DFT results

r2SCAN shifted to the HSE06 gap run on Ba₂ScGaO₅ (space group Imma, #74) finished: E_onset (direct absorption, α = 1/μm) = 4.79 eV, theoretical absorption onset energy minus bandgap = 0.37 eV, E_onset (direct absorption, α = 10/μm) = 5.73 eV, linear absorption coefficient (direct transitions, 589 nm) = 0.00 per μm, photovoltaic efficiency limit of a 0.5 μm film from direct optical transitions = 0.0 %
DFT-r2SCAN run on Ba₃Au₂In₉ (space group Immm, #71) finished: unscreened free-carrier plasma energy ħω_p = 3.50 eV, minimum principal-axis bare plasma energy ħω_p,min = 3.30 eV, lowest plasmon frequency = 10.36 eV, plasmonic FOM (−Re ε/Im ε) at 633 nm = 0.26, fraction of incident sunlight absorbed by an opaque specimen = 36 %, VLT (10 nm film) = 20 %
DFT-r2SCAN run on Sr₄Rh₂HfO₉ (space group P321, #150) finished: bulk modulus B_0 = 112 GPa
r2SCAN+rVV10 run on C₁₃H₈AgF₃N₄O₃S₂ (space group P-1, #2) finished: d_NN(C–H) = 1.08 Å, d_NN(C–N) = 1.31 Å, d_NN(C–F) = 1.34 Å, smallest carbon–carbon separation d_min = 1.38 Å, d_NN(O–S) = 1.45 Å, d_NN(C–S) = 1.72 Å
DFT-r2SCAN run on Zr₆Ru₅Cu (space group Immm, #71) finished: plasma frequency = 3.34 eV, Fermi velocity v_F (rms) = 4.40 ×10⁵ m/s, λ × ρ_0 = 21.3 ×10⁻¹⁶ Ω m², plasma frequency along the direction where it is lowest = 3.05 eV, largest principal plasma frequency = 3.62 eV, product of bulk resistivity and mean free path (ρ_0λ) along the optimal axis = 16.7 ×10⁻¹⁶ Ω m²
r2SCAN+rVV10 run on La₃AuSnSe₇ (space group P6₃, #173) finished: distance to the convex hull = 0.0 meV/atom, cohesive energy E_c = 4.87 eV per atom, mass density = 6.71 g/cm³, DFT+SOC formation energy = -1.630 eV per atom
DFT-r2SCAN run on Mg₂Au₆ZnAl (space group P-1, #2) finished: principal EFG component V_zz at the Mg site = -0.47 ×10²¹ V/m², Mg-site field-gradient asymmetry parameter = 0.82, abs(C_Q) for Mg = 2.24 MHz, highest pure quadrupole resonance frequency of magnesium = 0.610 MHz, principal EFG component V_zz at the Zn site = -5.10 ×10²¹ V/m², Zn-site field-gradient asymmetry parameter = 0.82
DFT-r2SCAN run on Cs₂AmO₂F₄ (space group C2/m, #12) finished: electron mass 2° off the ab-plane normal = 36 m_0
DFT-HSE06 run on AgO (space group I4₁/a, #88) finished: theoretical lowest direct bandgap = 1.13 eV, theoretical E_g (with SOC) = 0.93 eV; vs measured: AgO (P21/c): band gap 1.1 eV (upper end of a quoted experimental range)
DFT-r2SCAN run on CuAu-type NiPt finished: principal EFG component V_zz at the Ni site = 2.82 ×10²¹ V/m², Ni-site field-gradient asymmetry parameter = 0.00, abs(C_Q) for Ni = 11.0 MHz, highest pure quadrupole resonance frequency of nickel = 5.52 MHz
DFT-r2SCAN run on Sc6P3SeS2 (space group C2/m) finished: number of 3p electrons per sulfur atom in filled states = 4.8, band center ε_3p − E_F of occupied S states = -5.11 eV
DFT-r2SCAN run on Cu₂ZnInSe₄ (space group I-42m, #121) finished: number of 3d electrons per copper atom in filled states = 9.7, band center ε_3d − E_F of occupied Cu states = -1.94 eV, number of 3d electrons per zinc atom in filled states = 10, band center ε_3d − E_F of occupied Zn states = -6.85 eV, number of 5s electrons per indium atom in filled states = 1.0, band center ε_5s − E_F of occupied In states = -6.36 eV
DFT-r2SCAN run on NaYF4 (space group P4/mmm) finished: principal EFG component V_zz at the F site = 2.45 ×10²¹ V/m², F-site field-gradient asymmetry parameter = 0.80
DFT-HSE06 run on USe₂Cl (space group Cmcm, #63) finished: theoretical band-gap energy = 0.00 eV
DFT-r2SCAN run on WCr₄Ru (space group F-43m, #216) finished: plasma frequency = 3.62 eV, Fermi velocity v_F (rms) = 2.83 ×10⁵ m/s, λ × ρ_0 = 11.2 ×10⁻¹⁶ Ω m²
DFT-r2SCAN run on La6O5N (space group C2/m) finished: average Bader volume of La = 20.8 Å^3, average Bader volume of O = 13.4 Å^3, average Bader volume of N = 15.3 Å^3
DFT-r2SCAN run on Co₃Ni (space group Pmmn, #59) finished: C11 = 440 GPa, C12 = 121 GPa, C13 = 127 GPa, C22 = 392 GPa, C23 = 168 GPa, C33 = 398 GPa
r2SCAN+rVV10 run on CsCoTiSe₃ (space group P2₁/m, #11) finished: electron band mass = 1.20 m_0
DFT-r2SCAN run on ScZr₃Ru₄ (space group Pmmm, #47) finished: ρλ figure of merit along the worst transport axis = 19.8 ×10⁻¹⁶ Ω m²
DFT-r2SCAN run on ordered Sr₀.₅Ca₀.₅AuGa (space group P-3m1, #164) finished: cell volume per atom = 23.2 Å³ per atom
DFT-r2SCAN run on TiCoCuGa (space group F-43m, #216) finished: L* (CIELAB colour) = 73, CIELAB a* = 1, b* = 2, CIE 1976 a,b chroma = 2
DFT-r2SCAN run on SrIrIn3Ga (space group Pmma) finished: number of 5d electrons per iridium atom in filled states = 8.1, band center ε_5d − E_F of occupied Ir states = -2.81 eV, number of 5s electrons per indium atom in filled states = 1.1, band center ε_5s − E_F of occupied In states = -5.78 eV, number of 5p electrons per indium atom in filled states = 2.2, band center ε_5p − E_F of occupied In states = -3.09 eV
r2SCAN+rVV10 run on ordered AuInSe₀.₅S₁.₅ (space group C2, #5) finished: cell volume per atom = 24.6 Å³ per atom
DFT-r2SCAN run on Na₅CuO₄ (space group P4/nmm, #129) finished: effective mass of conduction electrons within the a–b plane = 0.66 m_0, electron mass parallel to the c-axis = 2.3 m_0